Computed values

Co2Ni2GeSi3 in Pm
functional: optB86b-vdW
E$_{form}$: -0.5 eV per atom

ordered Sn$_{0.375}$Si$_{0.125}$Ge$_{0.5}$ in No. 215
functional: GGA-PBE
unit-cell edge length a: 6.052 Å
ρ: 5.056 g/cm^3
average nearest-neighbor distance: 2.555 Å
shortest Si nearest-neighbour distance: 2.488 Å
longest Si–X distance (X = first-shell neighbor): 2.488 Å

NiSbS2Te2 in P-6m2
functional: r²SCAN
density of states N(E) averaged over approximately E$_{F}$ ± 0.2 eV: 0.466 states/eV per atom

cubic BaSnO3 in Pm-3m
functional: AM05
volume: 14 Å³/atom
experiment: volume 13.87 Å³/atom (diffraction)

VWO$_{5}$ in No. 107
functional: GGA-PBE
ρ: 4.418 g/cm^3
average nearest-neighbor distance: 1.830 Å
unit-cell edge length a: 5.130 Å
unit cell dimension c: 8.993 Å
average nearest-neighbor distance at the 5-coordinate V site: 1.836 Å

TaNbP2 in Pmm2, +1.8% shear strain between [001] and [010]
functional: GGA-PBEsol
remark: doubtful
mean Fermi velocity ⟨v$_{F}$⟩: 3.421 10⁵ m/s

CuP2SbSe6 in P-31c, -0.8% biaxial strain in the (11-20) plane
functional: GLLB-SC
average electron effective mass: 0.18 m_e

Co6CrO8 in P-1
functional: PBE+U
net magnetization: 1.3 μ_B/atom